Calculated properties

Crystal, Space group, Case, Theory, Remark, Result, experiment
SiNF, Pmn21, -, derived from the RPA on the volume (on r2SCAN's orbitals), -, mass density ρ within the random phase approximation (RPA) 2.863 g/cm³, -
Pd2AuIn2, "Cmc21, no. 36", -, r²SCAN, -, crystallographic density Dx 11.74 g/cm³; decomposition energy (negative if stable) 30 meV per atom; cohesion energy 3.72 eV/atom; total DOS at the Fermi energy 0.32 per eV per atom, -
CaPb2Sb2, R-3m, (0001) surface, r²SCAN, -, ionization potential 3.2 eV, -
Rb2NaAu7, Cmmm, (110) surface, r²SCAN, -, vacuum work function 2.8 eV, -
CrGeSbO6, P-421m, -, r2SCAN+U, -, net magnetic moment μ 0.0 μ_B/atom, -
Fe4AlGe, "P3m1, no. 156", -, r²SCAN, -, maximum on-site magnetic moment 2.81 μB; volume magnetization μ0M 1.50 T; absolute DOS spin polarization at EF 57 %; energetic preference for ferromagnetism over the lowest-lying alternative ordering 29 meV per magnetic atom, -
cubic Laves phase CaPt2, -, (211) surface, r²SCAN, -, E_surf 1.5 J/m^2, -
orthorhombic magnesium silicon nitride, -, -, "a learned potential, quasi-harmonic to first order, on a structure that the potential relaxed and DFT didn't", -, "orientationally averaged coefficient of linear thermal expansion α at 300 K from a machine-learned interatomic potential 3.6 ×10⁻⁶ K⁻¹; average linear CTE (300–1000 K, MLIP) 5.4 ×10⁻⁶ K⁻¹; Grüneisen γ (300 K, ML potential) 0.83; constant-volume temperature derivative of pressure at 300 K from a machine-learned force field 1.97 MPa/K; linear thermal expansion coefficient along the a axis at 300 K from a machine-learning potential 2.4 ×10⁻⁶ K⁻¹; b-axis CTE at 300 K (ML potential) 5.3 ×10⁻⁶ K⁻¹", "linear thermal expansion coefficient 3.82 10⁻⁶/K (polycrystal, 300 K)"
HfVO4, "P2/c, no. 13", -, HSE, the magnetic order is undecided, maximum on-site magnetic moment 0.77 μB; volume magnetization μ0M 0.00 T; energetic preference for ferromagnetism over the lowest-lying alternative ordering -1 meV per magnetic atom, -
V3CP, "Cmcm, no. 63", -, "PBEsol+DMFT at 600 K with a fixed double counting, paramagnetic", -, "PM-state E_gap (DMFT) 0.0 eV; DMFT mass enhancement 1.25; electronic specific heat coefficient γ per formula unit from dynamical mean-field theory 11.6 mJ/(mol K²); maximum DMFT instantaneous local moment √⟨m_z²⟩ 1.82 μB; maximum persistent local moment μ_loc (one Cartesian component, paramagnetic DMFT) 0.16 μB", -
Ge2As2Te5, "P-3m1, no. 164", -, r2SCAN+rVV10, -, heat of formation 0.0 eV/atom, -
Mn13Fe2, "P-1, no. 2", -, r²SCAN, -, net magnetic moment μ 0.0 μ_B/atom, -
Heusler Pd2MnGe, Fm-3m, -, r²SCAN, -, bulk modulus 148 GPa, -
CsGdS4, "P4/nbm, no. 125", -, r²SCAN, -, net magnetic moment μ 0.0 μ_B/atom, -
MnCoAl5, "Cmcm, no. 63", -, GGA-PBEsol, -, heat of formation -0.3 eV/atom, -
ScCr(BO3)2, "R-3, no. 148", -, HSE, -, calculated energy band gap 4.6 eV, -